r²SCAN predicts that LaNi3Cu (Imma) has a μ_0M_s of 0.036 T and a spin polarization at the Fermi level of -27 %. r²SCAN+rVV10 gives K2CrSe3 (C2/c) a μ_0M_s of 0.14 T. r²SCAN+U+rVV10 gives Cu2PuCl8 (P-1) a μ_0M_s of 0.086 T. r²SCAN predicts that Ti2CrPt (P4/mmm) has a μ_0M_s of 0.080 T and a spin polarization at the Fermi level of -51 %. r²SCAN gives Sc2MnZn (P4/mmm) a μ_0M_s of 0.44 T and a spin polarization at the Fermi level of -34 %. r²SCAN predicts that Sc2Rh4Pd2B (I4/mmm) has a μ_0M_s of 0.10 T and a spin polarization at the Fermi level of 0.0 %. r²SCAN+U predicts that CrV2O5 (Cc) has a μ_0M_s of 0.86 T. r²SCAN gives TlPu2S6 (Immm) a μ_0M_s of 0.47 T and a spin polarization at the Fermi level of 100 %. r²SCAN gives MoMn4SiC (Cmc21) a μ_0M_s of 0.29 T and a spin polarization at the Fermi level of 69 %. r²SCAN+rVV10 predicts that PdPaF6 (P-1) has a μ_0M_s of 0.099 T. r²SCAN+rVV10 predicts that CeGdH2Br4 (P-6m2) has a μ_0M_s of 0.37 T. r²SCAN gives Pd12CuAu3 (P4/mmm) a μ_0M_s of 0.11 T and a spin polarization at the Fermi level of -24 %. In experiments on MnPtSi (Pnma), the saturation moment per atom is 0.9667 μB (powder, in a saturating field, 1.8 K, SQUID magnetometry). r²SCAN predicts that MnPtSi (Pnma) has a μ_0M_s of 0.94 T and a spin polarization at the Fermi level of 0.0 %. r²SCAN gives Zr3RuCu2 (P4/mmm) a μ_0M_s of 0.12 T and a spin polarization at the Fermi level of -18 %. r²SCAN predicts that Fe6Ge2N (P4/mmm) has a μ_0M_s of 0.69 T and a spin polarization at the Fermi level of 6 %. r²SCAN+U gives h-indium manganite (P6_3cm) a μ_0M_s of 0.27 T. r²SCAN gives ScTiCoRh (P4mm) a μ_0M_s of 0.19 T and a spin polarization at the Fermi level of 63 %. r²SCAN gives Sc4FeAl3 (P4/mmm) a μ_0M_s of 0.079 T and a spin polarization at the Fermi level of -17 %. r²SCAN predicts that Rb6PuO6 (R-3) has a μ_0M_s of 0.083 T. r²SCAN predicts that MnZrTiSe4 (Cm) has a μ_0M_s of 0.23 T and a spin polarization at the Fermi level of -88 %. r²SCAN predicts that MoMnIr6 (P4/mmm) has a μ_0M_s of 0.37 T and a spin polarization at the Fermi level of 33 %. r²SCAN+U gives Ag2PbNpCl8 (P-1) a μ_0M_s of 0.10 T. r²SCAN+rVV10 gives Rb3Sc3CrSe8 (R-3m) a μ_0M_s of 0.075 T and a spin polarization at the Fermi level of 36 %. r²SCAN+U gives Cu3Ni2RhO6 (C2/m) a μ_0M_s of 0.18 T and a spin polarization at the Fermi level of 100 %. r²SCAN predicts that RhPd8Zn2 (C2/m) has a μ_0M_s of 0.12 T and a spin polarization at the Fermi level of -8 %. r²SCAN+U gives Rb5PuO6 (C2/m) a μ_0M_s of 0.048 T. r²SCAN gives Ba6Cu2Zn (Immm) a μ_0M_s of 0.002 T and a spin polarization at the Fermi level of -27 %. r²SCAN gives Fe5Ni (P4/mmm) a μ_0M_s of 2.40 T and a spin polarization at the Fermi level of -59 %. r²SCAN predicts that W3Cr5 (Amm2) has a μ_0M_s of 0.012 T and a spin polarization at the Fermi level of -1 %. r²SCAN+U gives LiMn2F7 (C2/c) a μ_0M_s of 0.82 T. r²SCAN+rVV10 gives NaPuCl4 (P4/mmm) a μ_0M_s of 0.39 T. r²SCAN gives CuPtSbO6 (P-31c) a μ_0M_s of 0.24 T and a spin polarization at the Fermi level of -94 %.